{"formula": "rhombohedral CrBr3", "case": "-0.5% uniaxial strain along [1-100]", "xc": "WC", "maximum atom-resolved spin moment [μB]": 3.087, "observed": "unstrained CrBr3 (rhombohedral BiI3 type, R-3): ordered moment 2.83 μB (for Cr, polarized neutron diffraction)"}
{"formula": "VSeTe", "case": "sheet, on the lattice of MoSeTe", "xc": "HSE06 hybrid DFT", "maximum atom-resolved spin moment [μB]": 1.353}